Formula  Symmetry  System  Functional  Remark  Magnetic moment [μB/atom]  observed
Ni  Fm-3m  -  PBEsol  -  0.58  saturation moment per atom 0.6 μB (fcc)
Nb3VO8  P2/m  -1.5% biaxial strain in the (001) plane  PBE  -  0.21  -
triclinic V4Ba5LiO15  P1  -  r²SCAN  -  0.04  -
cubic Ni3Co4LaO12  Im-3  -  r²SCAN  -  0.54  -
Fe2Co2Ni  C2/m  -  r²SCAN  -  1.99  -
orthorhombic NiBaF4  Cmc2_1  -  PBE+U  -  0.00  -
monoclinic NiCrAs2Se6  C2  at 8 GPa  LDA  -  0.19  -
tetragonal Ni3PdFe3Mn  P4mm  uniaxially strained by -0.5% along [110]  PBE  -  1.76  -
VBr3  -  sheet, +0.5% biaxial strain in its plane  LAK  -  0.50  -
L12 PtFe3  Pm-3m  -  r²SCAN  -  2.29  saturation moment per atom 2.24 μB (Cu3Au type, 0 K, ordered state)
Fe2PBr  P4mm  spins alternating (001) planes  PBE+D3(BJ)  -  0.00  -
trigonal SnVSe4  P-3m1  -  LDA  -  0.19  -
NiMn  P4/mmm  +1.5% uniaxial strain along [001]  PBEsol  -  0.00  -
cubic CuFeSr2O6  Fm-3m  -  SCAN  -  0.49  -
orthorhombic SnCoCu2S4  Fmm2  uniaxially strained by +1% along [010]  PBEsol  -  0.00  -
YTiO3  R-3c  -  vdW-DF2  -  0.20  YTiO3 (Pnma): net moment 0.168 μB/atom (in a field of 7 T along the easy axis, at 5 K, by SQUID magnetometry, on a single crystal)
Cu2Cr3O7  P21/m  -  r²SCAN  -  0.50  -
MnNbGe2  P21  -  r²SCAN  -  0.66  -
BaCaRu2O6  P4/mmm  -  PBE  -  0.33  -
Bi2FeAlO6  R3  -  PW91  -  0.50  -
fct PtFe  -  -  MS2  -  1.70  net moment 1.7 μB/atom
orthorhombic CoFeB  Ima2  +1.5% (001) biaxial strain  PBE  -  0.98  -
FeMnSSe  -  2D slab  PBEsol  doubtful  0.30  -
Fe2NiB  I-4  +1.5% biaxial strain in the (001) plane  PBEsol  -  1.00  -
Co8GeSi3  Pm  -  RPBE  -  0.19  -
tetragonal VO2  I4_1/amd  -  PBE  -  0.33  -
cubic Cr2FeSe4  Fd-3m  -  PBEsol  -  0.30  -
rhombohedral Co7Mo3Nb2Ti  R3m  -  PW91  -  0.09  -
orthorhombic PdPt3Co4  Pmmm  -  revTPSS  -  1.13  -
orthorhombic CrMnF4  Cmmm  -  RPBE  -  0.17  -
trigonal CuMgO2  P3m1  -  LDA  -  0.06  -
MnBi2Se4  -  sheet  LDA+U  -  0.71  -